Simulation summary

| compound | symmetry | case | theory | remark | theoretical direct gap E_g,dir [eV] | experiment |
|---|---|---|---|---|---|---|
| W2Mo2SeTe7 | P3m1, No. 156 | - | rVV10 | - | 0.792 | - |
| LiBaP | P-6m2, No. 187 | - | GW (G0W0 from PBE) | - | 1.236 | - |
| Sn8S3Se3Te2 | Pm, No. 6 | uniaxial [100] strain of -3% | HSE06@PBE | - | 0.800 | - |
| K5Sr2As3 | I4/mmm, No. 139 | - | HSE06@PBE | - | 0.753 | - |
| titanium orthosilicate (TiSiO4) | P-3m1, No. 164 | with the lattice vectors of HfSiO4 | PBE0 | - | 4.726 | - |
| H3AlS3 | P2_12_12_1, No. 19 | - | LAK | - | 3.439 | - |
| GeSi2N4 | P21/m | -2% biaxial strain in the (001) plane | PBE0@PBE | - | 6.044 | - |
| zinc-blende AlAs | F-43m | - | GW (G0W0 from PBE) | - | 2.476 | smallest direct gap = 3.0 eV (300 K) |
| ordered Ga0.25Al0.75N | P-43m, No. 215 | -1% biaxial strain parallel to (001) | WC | - | 3.258 | Ga0.25Al0.75N (alloy, wurtzite, P63mc): band gap = 5.25 eV (film, 300 K, deep-UV photoluminescence) |
| Al2B3N5 | R3m | +3% uniaxial strain along [0001] | LAK | - | 4.349 | - |
| Ge2Si | Cmcm, No. 63 | - | HSE06 | - | 0.675 | - |
| ordered Ga0.75Al0.25P | Pmm2, No. 25 | uniaxial ε_[001] = -3%, ε_⊥ = 0 | GLLB-SC | - | 2.355 | - |
| ordered Cd0.5Zn0.5O | P-4m2, No. 115 | -2.4% biaxial strain parallel to (001) | HSE06 | - | 1.406 | - |
| ordered GaTe0.25Se0.75 | P3m1, No. 156 | - | HSE06@PBE | - | 1.075 | - |
| SnGeBi2Te5 | R3m, No. 160 | +1.2% biaxial strain parallel to (0001) | vdW-DF-cx | doubtful: the gap is so narrow that the bands may be crossed or inverted | 0.096 | - |
| half-Heusler ScNiSb | - | - | PBEsol | - | 1.311 | - |
| zinc metasilicate (ZnSiO3) | C2/m, No. 12 | uniaxial [010] strain of +1% | PBE0@PBE | - | 5.353 | - |
| BiSb3Se4Te2 | Pm, No. 6 | - | optB88-vdW | - | 0.262 | - |
| Al3P2As | Imm2 | +1% uniaxial strain along [001] | r2SCAN | - | 1.924 | - |
| LiCu2SbI6 | P4/m, No. 83 | - | HSE06 | - | 0.426 | - |
| MgSiN2 | R3m | - | GW (G0W0 from PBE) | - | 3.134 | MgSiN2 (Pna21): smallest direct gap = 6.35 eV (film, optical transmittance) |
| InGa3Al2N6 | P3m1, No. 156 | +2.25% biaxial strain in (0001), no Poisson relaxation | PBE0@PBE | - | 2.765 | - |
| In4Te2SeS | P3m1, No. 156 | -0.75% biaxial strain parallel to (0001) | vdW-DF-C09 | - | 0.252 | - |
| zinc-blende gallium mononitride | F-43m, No. 216 | -0.75% biaxial strain parallel to (001) | GW (G0W0 from PBE) | - | 2.660 | unstrained GaN (cubic, F-43m): band gap = 3.23 eV (300 K) |